Within r2SCAN+U, orthorhombic MoCoNi2O6 (space group #65) is found to have a total magnetic moment per atom of 0.00 μ_B/atom.
Within r²SCAN, the (312) surface of V2Fe4ZnSi (space group P4/mmm) is found to have an E_surf of 2.50 J m⁻².
Within r²SCAN, hexagonal Al3VC3 (space group #194) is found to have a maximum local magnetic moment of 1.45 μ_B, a magnetization of 0.00 T, an unsigned degree of spin polarisation at E_F of 0.00 % and an energy by which FM order is favored over the best competing order of -139 meV per magnetic atom.
Within r²SCAN, YTiN (space group P63/mmc) is found to have a V/N of 16.1 Å^3/atom.
orthorhombic CeCs2F6 (space group #63) was studied in r2SCAN+rVV10, where its enthalpy of formation equals -3.68 eV per atom.
A (001)-oriented surface of triclinic Tl4Sb4TeS7 (space group #1) was studied in r2SCAN+rVV10, where its E_surf equals 0.27 J m⁻².
NiO (space group Fm-3m) was studied in r²SCAN, where its V/N equals 9.0 Å^3/atom. In the lab, NiO (Fm-3m) shows a volume of 9.08 Å³/atom (diffraction).
CuSc2O3(TeO3) (space group P21/c) was studied in r²SCAN, where its ρ_calc equals 5.01 g/cm³, its E_hull (compound itself excluded from the hull) equals 77 meV per atom and its cohesive energy per atom equals 5.48 eV per atom.
Within r²SCAN, MgAl2SiO6 (space group R-3) is found to have a ρ_calc of 3.95 g/cm³, an E_hull (compound itself excluded from the hull) of 137 meV per atom and a cohesive energy per atom of 6.11 eV per atom.
cubic Ir2Mg2Ca3SrO12 (space group #201) was studied in r²SCAN, where its ρ_calc equals 5.91 g/cm³, its E_hull (compound itself excluded from the hull) equals 15 meV per atom and its cohesive energy per atom equals 5.29 eV per atom.
Within r2SCAN+U, monoclinic Fe4MnKO8 (space group #14) is found to have a theoretical energy gap of 1.34 eV.
rhombohedral NiCo3Cr6Si2C2 (space group #166) (double counting: fixed, bands: r2scan, kelvin: 600) was studied in r2SCAN+DMFT at 600 K with a fixed double counting, paramagnetic, where its band gap of the paramagnetic state from DMFT equals 0.0 eV.